DFT results

SrCrO4 (space group P21/c) by DFT (PBEsol) → minimum nearest-neighbour distance 1.639 Å
WTiO4 (space group Pc) by PET-OMat-S (machine-learned potential) → Voigt–Reuss–Hill shear modulus 77.31 GPa, VRH-averaged elastic modulus E 199.6 GPa, highest Γ-point phonon frequency of the simulation cell 742.5 cm-1, Poisson's ratio (Voigt–Reuss–Hill average) 0.291, polycrystalline P-wave velocity 5.930 km/s, polycrystalline transverse sound velocity 3.220 km/s
CeAs (space group Fm-3m) by r2SCAN meta-GGA → DOS within ~0.4 eV of EF 0.912 states/eV per atom, spin polarisation of the electronic states near the Fermi level 77.83 %, maximum spin magnetic moment on a single atom 0.809 μB [measured: ordered moment = 0.7 μB (NaCl type, for Ce, low temperature, neutron diffraction)]
(11-20) Co3Si2 surface (space group P-6m2), 7.5 Å film by DFT-LDA → calculated bandgap energy 0.00 eV
(0 1 0) ordered K0.8Na0.2Cl surface (space group Immm), 12.3 Å film by DFT (PBEsol) → surface formation energy 0.12 J/m^2
AlGa3N4 (space group Pm-3m) by DFT (PBEsol) (remark: doubtful) → static dielectric constant κ 41.1
InY3P3N (space group P4/mmm) by DFT (PBEsol) → formation enthalpy -1.01 eV/atom
W (space group Im-3m), (111) surface, 6.4 Å film by DFT (PBE) → calculated bandgap energy 0.00 eV [measured: bulk W (Im-3m): band gap = 0 eV (a metal, no gap)]
hexagonal yttrium disilicide by r2SCAN meta-GGA → DOS within ~0.2 eV of EF 0.586 states/eV per atom
GaAlO3 (space group R3c) by DFT (PBEsol) → calculated bandgap energy 3.87 eV [measured: GaAlO3 (alloy, R-3c): band gap = 6.45 eV (film, XPS energy-loss onset)]
TaC (tantalum carbide), (110) slab, about 10 Å thick, with Nb for the outermost Ta by WC → work function Φ 3.86 eV
rock-salt HfN (space group Fm-3m), Zr substituting for Hf, 12.5% Zr by r2SCAN meta-GGA → DOS within ~0.4 eV of EF 0.275 states/eV per atom
ordered TiW0.5Mo0.5Si2 (space group Pmm2) by DFT (PBE) → DOS within ~0.4 eV of EF 0.446 states/eV per atom
chalcopyrite CdGeP2 (space group I-42d) by revPBE → calculated minimum direct band gap 1.052 eV [measured: band gap = 1.72 eV]
Se2SiO6 (space group P2_1/c) by rSCAN → reciprocal of the direction-averaged inverse hole effective mass 2.485 m0
ordered Mg0.75Zn0.25O (space group P4/mmm), N_O center (site 3 of 3), under +1.6% of biaxial strain in the (001) plane, 1 in 16 by DFT (PBE) (remark: doubtful: the moment doesn't fit the electron count, so bands are partly filled on this k-mesh) → total magnetization of the cell 0.630 μB, maximum spin magnetic moment on a single atom 0.096 μB
FeCoPt2 (space group Cmmm) by MACE-MPA-0 (machine-learned potential) → Voigt–Reuss–Hill shear modulus 97.95 GPa, VRH-averaged elastic modulus E 255.8 GPa, Poisson's ratio (Voigt–Reuss–Hill average) 0.306
HfRe2 (space group P63/mmc), (10-10) surface, 9.0 Å film by optB88-vdW → calculated bandgap energy 0.00 eV [measured: bulk HfRe2 (P63/mmc): band gap = 0 eV (a metal, no gap)]
ordered Sn0.25Si0.75O2 (space group P2) by HSE06 hybrid DFT → calculated bandgap energy 5.67 eV
(1 0 0) AlAg3 surface (space group Pmmn), 6.9 Å film by DFT-LDA → work function Φ 4.79 eV
Cs2FI (space group P4/mbm) by PET-MAD-S 1.6 (machine-learned potential) → elastic stiffness c44 6.46 GPa, Poisson's ratio (Voigt–Reuss–Hill average) 0.278, polycrystalline P-wave velocity 2.223 km/s, polycrystalline transverse sound velocity 1.232 km/s, Debye characteristic temperature from elastic data 118.6 K
CdPbSeTe (space group R3m), neutral Pb_Te center, 28-atom cell, from the pure elements by DFT (PBEsol) (remark: doubtful: it includes the strain energy of another functional's geometry) → defect formation enthalpy ΔHf 1.90 eV
PbSi3C3Sn, 2D form by DFT (PBEsol) (remark: doubtful) → work function Φ 4.22 eV
MgGeN2 (magnesium germanium nitride) (space group P3m1), neutral V_N center (next to 3 Ge and 1 Mg), 36-atom cell, from the pure elements by PBE+D3(BJ) (remark: doubtful: it includes the strain energy of another functional's geometry) → defect formation enthalpy ΔHf 2.75 eV